Simulation summary

HSE06+D3 run on InGa3Te3Se in P3m1, +1.5% biaxial strain in the (0001) plane (remark: without LO-TO splitting) finished: highest optical phonon frequency at Γ = 285 cm⁻¹
PET-OMat-S (machine-learned potential) run on CuAl2-type iron digermanide (remark: without LO-TO splitting) finished: highest optical phonon frequency at Γ = 287 cm⁻¹
rVV10 run on graphite (C) in P63/mmc, +2% uniaxial strain along [1-100] (remark: doubtful; without LO-TO splitting) finished: highest optical phonon frequency at Γ = 1542 cm⁻¹; vs measured: unstrained C (graphite, P63/mmc): highest zone-centre phonon 1587 cm⁻¹ (single crystal, E1u mode, infrared-active)
N12 run on rock-salt SrO in Fm-3m (remark: without LO-TO splitting) finished: highest optical phonon frequency at Γ = 201 cm⁻¹; vs measured: highest zone-centre phonon 227 cm⁻¹ (infrared dielectric response)
DFT-r2SCAN run on TaRhNiCu in I-4m2, No. 119 (remark: without LO-TO splitting) finished: highest optical phonon frequency at Γ = 233 cm⁻¹
PET-OMat-S (machine-learned potential) run on Na2LiMoF6 in Fm-3m, No. 225 (remark: without LO-TO splitting) finished: highest optical phonon frequency at Γ = 553 cm⁻¹
DFT-r2SCAN run on Ba4PI4Br in C2/m, No. 12 (remark: without LO-TO splitting) finished: highest optical phonon frequency at Γ = 197 cm⁻¹
DFT-PBEsol run on ScAuGaAl4 in P4/mmm, No. 123 (remark: without LO-TO splitting) finished: highest optical phonon frequency at Γ = 326 cm⁻¹
GFN1-xTB (tight binding) run on In3Ga2AlAs6 in P3m1 (remark: without LO-TO splitting) finished: highest optical phonon frequency at Γ = 331 cm⁻¹
PET-OMAD-S (machine-learned potential) run on CuHgInTe3 in Cm, No. 8 (remark: without LO-TO splitting) finished: highest optical phonon frequency at Γ = 184 cm⁻¹
DFT-PBEsol run on InLaPt2Al2 in P-3m1, No. 164 (remark: without LO-TO splitting) finished: highest optical phonon frequency at Γ = 307 cm⁻¹
DFT-r2SCAN run on HfTaPt10 in C2/m, No. 12, biaxial ε_∥ = -3%, (001) plane (remark: without LO-TO splitting) finished: highest optical phonon frequency at Γ = 198 cm⁻¹
DFT-HSE06 run on CdRuNiPb in F-43m, No. 216 (remark: without LO-TO splitting) finished: highest optical phonon frequency at Γ = 176 cm⁻¹
PET-OMAD-S (machine-learned potential) run on NiGe (nickel germanide) in P2_13, No. 198 (remark: without LO-TO splitting) finished: highest optical phonon frequency at Γ = 249 cm⁻¹
DFT-PBEsol run on RbAlBr6 in P1, No. 1 (remark: without LO-TO splitting) finished: highest optical phonon frequency at Γ = 403 cm⁻¹
DFT-PBEsol run on thortveitite-type scandium pyrogermanate in C2/m, No. 12 (remark: without LO-TO splitting) finished: highest optical phonon frequency at Γ = 993 cm⁻¹
DFT (LDA) run on ZrTe (zirconium monotelluride) in I4_1md, No. 109 (remark: without LO-TO splitting) finished: highest optical phonon frequency at Γ = 221 cm⁻¹
DFT-PBEsol run on Ti2WNi in Fm-3m, No. 225 (remark: without LO-TO splitting) finished: highest optical phonon frequency at Γ = 279 cm⁻¹
CHGNet 0.3.0 (machine-learned potential) run on Ti3Co2Ir3 in P-62m, No. 189, -1.2% uniaxial deformation along [0001] (remark: without LO-TO splitting) finished: highest optical phonon frequency at Γ = 229 cm⁻¹
DFT-HSE06 run on SrNbNiAs2 in I-4m2, No. 119 (remark: without LO-TO splitting) finished: highest optical phonon frequency at Γ = 283 cm⁻¹
DFT-HSE06 run on ordered MnIn0.5Al0.5 in P4/mmm, No. 123 (remark: doubtful; without LO-TO splitting) finished: highest optical phonon frequency at Γ = 245 cm⁻¹
Stillinger-Weber (force field) run on Cd6S2Te3Se in P1, No. 1 (remark: without LO-TO splitting) finished: highest optical phonon frequency at Γ = 349 cm⁻¹
PET-OMAD-S (machine-learned potential) run on Hf2MnRh in P4/mmm, No. 123 (remark: without LO-TO splitting) finished: highest optical phonon frequency at Γ = 240 cm⁻¹
PET-OMat-S (machine-learned potential) run on Ru7Al2 in P-3m1, No. 164, using the Fe7Al2 cell parameters (remark: without LO-TO splitting) finished: highest optical phonon frequency at Γ = 472 cm⁻¹